First-principles data

LAK predicts that Ba<sub>3</sub>Sr<sub>3</sub>S<sub>2</sub>Se<sub>4</sub> (space group No. 5) has a calculated minimum direct band gap of 2.936 eV.
RS-DDH gives SrSe (space group P63/mmc) (on the lattice of SrTe) a calculated minimum direct band gap of 3.181 eV. Experimentally, unstrained SrSe (Fm-3m) has a smallest direct gap of 4.47 eV (single crystal, optical spectra).
DD-r²SCANH gives Al<sub>2</sub>SSe<sub>2</sub> (space group No. 9) ((010)-plane biaxial strain: +2%) a calculated minimum direct band gap of 4.336 eV.
DFT-LDA predicts that KRbS (space group No. 194) has a calculated minimum direct band gap of 1.972 eV.
HSE gives RbK₂NaCl₄ (space group #10) a calculated minimum direct band gap of 6.142 eV, an orientationally averaged effective hole mass (harmonic average) of 1.654 m_e, a Voigt–Reuss–Hill shear modulus of 9.52 GPa, a Young's modulus E in the Hill approximation of 24.20 GPa, a Poisson's ratio (Voigt–Reuss–Hill average) of 0.272 and an aggregate compressional wave velocity V<sub>P</sub> of 3.718 km/s.
GGA-PBEsol gives ScGaAl<sub>2</sub>N<sub>4</sub> (space group No. 6) ((100)-plane biaxial strain: -1%) a calculated minimum direct band gap of 3.284 eV.
WC predicts that Sc2InAlN4 (space group P2/m) (+3.6% uniaxial strain along [100], other dimensions held) has a calculated minimum direct band gap of 1.481 eV.
GW (G0W0 from r²SCAN) predicts that InAl<sub>2</sub>AsP<sub>2</sub> (space group No. 156) has a calculated minimum direct band gap of 2.668 eV.